Computed values

At the GFN1-xTB (tight binding) level, 4H-SiC (2.5 GPa) shows a volume of 11 Å³/atom. In experiments on SiC (R3m) at ambient pressure, the volume is 10.33 Å³/atom (diffraction).

According to DFT (LDA), hexagonal ZrFe6Ge6 (P6/mmm, hexagonal) (ferromagnetic (0001) planes stacked antiferromagnetically) (remark: doubtful: it includes the strain energy of another functional's geometry) has an energy relative to the ferromagnetic start of -37.45 meV per Fe atom.

At the DFT (PBEsol) level, wurtzite GaP shows a lowest optical phonon at the zone centre (negative if imaginary) of 72.23 cm⁻¹.

At the DFT (PBE) level, tetragonal Sr2HfRuO6 (P4/mmm, tetragonal) (ε_biax = +1.5% in the (110) plane) shows a computed band gap of 0.0 eV.

At the DFT (PBE) level, Ti3PtSi4 (Pm) (-3% uniaxial strain along [001]) shows a density of states within about 0.2 eV of the Fermi level of 0.637 states/eV per atom.

According to PET-OMat-S (machine-learned potential), Nb2HfSi6 (C222) (remark: without LO-TO splitting) has a highest zone-center phonon frequency of 382 cm-1.

At the revPBE level, L12 Ni3Ge (remark: doubtful) shows a density of states within about 0.2 eV of the Fermi level of 0.494 states/eV per atom.

According to DFT (PBEsol), orthorhombic SnGe5 (Imm2, orthorhombic) (ε_biax = +2.4% in the (100) plane) has a lattice constant a of 4.068 Å, a lattice constant b of 12.65 Å, a lattice constant c of 5.974 Å, a density of 5.205 g/cm³, a mean distance to the nearest neighbour of 2.524 Å and a shortest distance from Ge to its first shell of neighbours of 2.503 Å.

At the SevenNet-0 (machine-learned potential) level, trigonal Al3SbAs2 (P3m1, trigonal) shows a formation energy of -0.4 eV/atom.

At the PET-OMAD-S (machine-learned potential) level, Al2AsP (F-43m) shows a bulk modulus of 76 GPa.

According to DFT (PBE), antifluorite Li2Te (Fm-3m) (at 1.5 GPa) has a hole mass (harmonic mean over directions) of 0.452 m_e.

According to DFT (r2SCAN), trigonal In6N5P (P3m1, trigonal) (ε_biax = -0.8% in the (0001) plane) has a lattice constant a of 3.604 Å, a lattice constant c of 18.02 Å, a density of 6.472 g/cm³, a mean distance to the nearest neighbour of 2.193 Å, a shortest distance from P to its first shell of neighbours of 2.437 Å and a longest distance from P to its first shell of neighbours of 2.568 Å.